CaNiGa6 [#123] by MACE-MPA-0 (machine-learned potential) => ΔH_f -0.37 eV atom⁻¹
D022-type trinickel aluminide by HISS (remark: doubtful: it relaxed to a cell whose proportions differ from the given one's by over 8%) => C13 195.5 GPa, C33 215.6 GPa, C44 144.2 GPa, polycrystalline Poisson's ratio ν (Hill average) 0.355, longitudinal wave velocity of the polycrystalline aggregate 6.091 km s⁻¹, S-wave velocity of the polycrystalline material 2.884 km s⁻¹; vs observed: Ni3Al (γ', Pm-3m): Poisson's ratio 0.308 (polycrystalline average)
HfMo3Cr2N6 [P3m1] by MACE-MPA-0 (machine-learned potential) => C44 154.5 GPa, polycrystalline Poisson's ratio ν (Hill average) 0.305, longitudinal wave velocity of the polycrystalline aggregate 7.589 km s⁻¹, S-wave velocity of the polycrystalline material 4.016 km s⁻¹, Debye temperature derived from elastic moduli 623.0 K
ZnPd2In [#225] by DFT-PBEsol => volume per atom 15.5 Å3/atom
Fr2AsOF5 [#107], at 6 GPa by DFT-PBEsol => electron effective mass 0.75 mₑ
BaBiAsO6 [#149] by DFT-PBEsol (remark: doubtful) => hole effective mass (harmonic mean over directions) 4.929 mₑ
YFe2NiGa4 [#166] by DFT-PBEsol => calculated energy band gap 0.00 eV
Ti2Cu3 [I4/mmm], +1% biaxial strain in the (001) plane by optB88-vdW => electronic DOS in a window of about ±0.2 eV centered on the Fermi energy 0.891 states/eV per atom, spin polarisation near the Fermi level -5.29 %, maximum spin magnetic moment on a single atom 0.297 μB
LaZnGe [#194] by DFT-PBEsol => cell parameter a 4.231 Å, c-axis length 8.646 Å, ρ_calc 6.862 g/cm3, nearest-neighbor distance averaged over all atoms 2.716 Å
B2 RuGa, +0.75% biaxial strain in the (001) plane by PET-OMAD-S (machine-learned potential) => volume per atom 13.4 Å3/atom; vs observed: unstrained RuGa (Pm-3m): volume 13.64 Å³/atom (diffraction)
ScNi2TaO6 [#146] by DFT-HSE06 => calculated min. direct gap 4.807 eV, hole effective mass (harmonic mean over directions) 2.930 mₑ, maximum spin magnetic moment on a single atom 1.722 μB
BaIr2In9 [#191] by DFT-HSE06 => calculated energy band gap 0.00 eV
LaAu2O4 [#88] by SevenNet-l3i5 (machine-learned potential) => lowest ω_opt(Γ) (< 0 if imaginary) 86.98 1/cm
FeCo2B [Pnma], -1.2% biaxial strain in the (010) plane by DFT-PBEsol => calculated energy band gap 0.00 eV
Ru2ZnGa [#139] by HISS => calculated energy band gap 0.00 eV
V2MoO8 [#5] by DFT (LDA) (remark: doubtful: it includes the strain energy of another functional's geometry) => energy per atom referenced to the Cmm2 atomic arrangement -0.516 meV/atom